monoclinic ordered Cd0.6Zn0.4S0.2Te0.8 in Cm, -1.2% isotropic strain within the (010) plane by HISS => cell volume per atom 29.6 Å³/atom
monoclinic Cr6AlGa2C3 in C2/m by MACE-MPA-0 (machine-learned potential) => cell volume per atom 11.1 Å³/atom
LiIn2AsTe2 in I-4m2 by DFT (PBEsol) => cell volume per atom 30.7 Å³/atom
tetragonal Li2TlPO4 in I-42m by DFT (PBEsol) => cell volume per atom 12.4 Å³/atom
trigonal Hf3SSe5 in P31m by r2SCAN+D3(BJ) => cell volume per atom 24.8 Å³/atom
La6As3P in Cm, +1.5% uniaxial strain along [100] by HISS => cell volume per atom 33.7 Å³/atom
tetragonal LiCo2GaS4 in I-42m by DFT (PBEsol) => cell volume per atom 17.6 Å³/atom
rhombohedral Zr2PdAl3 in R-3m, under uniaxial strain of -1.5% in the [1-100] direction by r2SCAN meta-GGA => cell volume per atom 17.2 Å³/atom
tetragonal RuPt2Li in P4/mmm by PET-OMAD-S (machine-learned potential) => cell volume per atom 14.0 Å³/atom
trigonal ZrWS3Se in P3m1 by rVV10 => cell volume per atom 21.3 Å³/atom
trigonal B6PAs3Sb2 in P3m1 by GAM => cell volume per atom 14.7 Å³/atom
sinoite (Si2N2O), under uniaxial strain of -0.5% in the [001] direction by r2SCAN meta-GGA => cell volume per atom 11.8 Å³/atom; vs expt.: unstrained Si2N2O (Cmc21): volume = 11.81 Å³/atom (diffraction)
orthorhombic ScCuSi in Cmcm by PET-OMat-S (machine-learned potential) => cell volume per atom 15.9 Å³/atom
WSeTe in C2/m, -3% biaxial strain in the (100) plane by optB88-vdW => cell volume per atom 23.6 Å³/atom
rhombohedral FrRb2Ag3As2 in R-3m by DFT (PBEsol) => cell volume per atom 29.9 Å³/atom
CdSbSe3 in R-3 by r2SCAN+D3(BJ) => cell volume per atom 27.6 Å³/atom
Pb4CdSe5 in I4/m by TM => cell volume per atom 27.6 Å³/atom
tetragonal Au2Cu2SnSb in I4mm by DFT (PBEsol) => cell volume per atom 18.0 Å³/atom
tetragonal CsZnAs in P4/nmm by PET-OMAD-S (machine-learned potential) => cell volume per atom 27.4 Å³/atom
hexagonal La2Pd2GeAs in P-6m2, pressure: 2 GPa by OFR2 => cell volume per atom 21.8 Å³/atom
KTlPb2Cl6 in R3, +1% biaxial strain in the (10-10) plane by DFT-LDA => cell volume per atom 30.1 Å³/atom
hexagonal Ca2NI in P63/mmc, +3% isotropic strain within the (10-10) plane by DFT (PBEsol) => cell volume per atom 23.0 Å³/atom
AlMoPt6 in P4/mmm by SOGGA => cell volume per atom 14.7 Å³/atom
orthorhombic BiSF in Pnma by rVV10 => cell volume per atom 19.5 Å³/atom